Computed values

| Formula | Space group | Case | Theory | Remark | Result | lab value |
|---|---|---|---|---|---|---|
| Mg2Zn3Se4Te | Imm2 | - | SevenNet-0 (machine-learned potential) | - | minimum optical phonon frequency ω_min at the Γ point (imaginary modes negative) 36.42 cm^-1 | - |
| ramsdellite titanium dioxide | - | 5 GPa | rigid-ion Morse (force field) | without LO-TO splitting | maximum zone-center phonon frequency (no LO-TO splitting) 905 cm^-1 | TiO2 (rutile, P42/mnm) at ambient pressure: highest zone-centre phonon = 826 cm⁻¹ (Raman-active B2g mode) |
| Pb3SnTi2O9 | P4mm, tetragonal | - | hybrid DFT (HSE06) | doubtful: two programs disagree under PBEsol | theoretical E_g^dir 3.532 eV | - |
| Nb2Pt | I4/mcm | +1.6% biaxial strain in the (001) plane, other dimensions held | PET-MAD-S 1.6 (machine-learned potential) | - | minimum optical phonon frequency ω_min at the Γ point (imaginary modes negative) 83.59 cm^-1 | - |
| Ti3Ni2Ga | P4/mmm, tetragonal | - | DFT (r2SCAN) | - | volume per atom 14.1 Å^3/atom | - |
| MgPb2SnSe4 | C2/m, monoclinic | 2 GPa | PET-OMat-S (machine-learned potential) | - | minimum optical phonon frequency ω_min at the Γ point (imaginary modes negative) 47.06 cm^-1 | - |
| zircon-type calcium chromate | - | - | B3LYP | - | theoretical E_gap 3.89 eV | - |
| CoAuIn3 | P3m1, trigonal | - | optB86b-vdW | - | volume per atom 19.7 Å^3/atom | - |
| NbAl2 | Pmmn, orthorhombic | - | optPBE-vdW | - | D(E) averaged from about 0.2 eV below to about 0.2 eV above E_F 0.578 states/eV per atom | - |
| BeZnGe2As4 | I-4, tetragonal | - | DFT (r2SCAN) | - | hole effective mass (harmonic mean over directions) 0.164 m0 | - |
| kesterite copper zinc germanium sulfide | I-4, tetragonal | -1.5% biaxial strain parallel to (110) | MACE-MPA-0+D3(BJ) (machine-learned potential) | without LO-TO splitting | maximum zone-center phonon frequency (no LO-TO splitting) 371 cm^-1 | - |
| ScTa3Ag4 | I4mm, tetragonal | - | DFT (r2SCAN) | - | theoretical density 11.81 g/cm³; mean nearest-neighbor separation 2.814 Å; cell length a 4.758 Å; cell parameter along the c axis 12.66 Å; mean distance between the tantalum site and the 14 closest atoms 3.058 Å | - |
| KLa2TaS4O2 | P-1, triclinic | - | hybrid DFT (HSE06) | doubtful | hole effective mass (harmonic mean over directions) 2.144 m0 | - |
| bismuth arsenate | I4_1/a, tetragonal | -1.5% biaxial strain parallel to (110) | DFT (PBEsol) | - | minimum optical phonon frequency ω_min at the Γ point (imaginary modes negative) 80.58 cm^-1; relative permittivity ε_r (electronic contribution, averaged over directions) 5.533; isotropically averaged refractive index n(λ → ∞) 2.352 | unstrained BiAsO4 (β, I41/a): refractive index = 2.2 (at 589 nm, only one index listed) |
| In6PBi4Sb | P3m1 | - | DFT (r2SCAN) | - | volume per atom 35.7 Å^3/atom | - |
| ZrAgNi4 | F-43m, cubic | - | DFT (PBEsol) | without LO-TO splitting | maximum zone-center phonon frequency (no LO-TO splitting) 373 cm^-1 | - |
| In3Ga2AlP6 | P-4m2 | - | PET-OMat-S (machine-learned potential) | - | volume per atom 23.5 Å^3/atom | - |
| V2Ir3Ga | P4/mmm, tetragonal | - | vdW-DF2 | without LO-TO splitting | maximum zone-center phonon frequency (no LO-TO splitting) 282 cm^-1 | - |
| Y2SbAs | P4/mmm, tetragonal | - | DFT (PBEsol) | - | volume per atom 26.2 Å^3/atom | - |
| ZrMo2VSi4 | Pmm2, orthorhombic | - | PET-MAD-S 1.6 (machine-learned potential) | - | volume per atom 15.1 Å^3/atom | - |
| magnesium titanate | Cmc2_1, orthorhombic | - | DFT (r2SCAN) | - | hole effective mass (harmonic mean over directions) 1.627 m0 | - |
| K2Tl3InCl6 | C2, monoclinic | - | PET-OMAD-S (machine-learned potential) | without LO-TO splitting | maximum zone-center phonon frequency (no LO-TO splitting) 148 cm^-1 | - |
| MgY3O | Pm-3m, cubic | - | DFT (r2SCAN) | - | longitudinal wave velocity of the polycrystalline aggregate 5.685 km/s; polycrystalline transverse sound velocity 3.444 km/s; Debye temperature Θ_D from the average sound velocity 400.8 K | - |
| InGaN2 | R-3m, rhombohedral | - | hybrid DFT (HSE06) | - | theoretical E_gap 1.70 eV | In0.5Ga0.5N (alloy, wurtzite, P63mc): band gap = 1.75 eV (film, 295 K, optical absorption) |
| Cd2WMoN4 | P-6m2, hexagonal | lattice fixed to that of Zn2WMoN4 | r2SCAN-L | - | theoretical E_g^dir 1.524 eV | - |
| CoPtF6 | R-3 | -1.6% biaxial strain in the (10-10) plane | hybrid DFT (HSE06) | - | cell parameter along the c axis 13.41 Å; theoretical density 5.977 g/cm³; mean nearest-neighbor separation 1.943 Å; shortest Co–neighbor distance in the first coordination shell 2.024 Å; longest Co bond length in the first coordination shell 2.039 Å; strain along the (10-10) plane normal 1.416 % | unstrained CoPtF6 (LiSbF6 type, R-3): a = 5, c = 13.82 Å (powder), density = 6.09 g/cm³ (powder) |
| CdIn2PbO6 | R-3, rhombohedral | - | PET-MAD-S 1.6 (machine-learned potential) | - | volume per atom 14.3 Å^3/atom | - |
| La4Se3S3 | Pmc2_1, orthorhombic | - | N12 | - | electron effective mass m* 0.54 m0 | - |
| In3GaP2Sb2 | R3m, rhombohedral | - | DFT (r2SCAN) | - | ΔH_f -0.28 eV per atom | - |
| SrGaB2O6 | R-3, rhombohedral | +1% (0001) biaxial strain, out-of-plane dimension fixed | DFT (PBEsol) | - | minimum optical phonon frequency ω_min at the Γ point (imaginary modes negative) 119.6 cm^-1 | - |
| PtS2Cl2 | C2/m, monoclinic | - | LDA (VWN) | - | electron effective mass m* 0.98 m0 | - |
| Cu5InAl4 | P4/mmm, tetragonal | - | DFT (PBEsol) | - | volume per atom 13.7 Å^3/atom | - |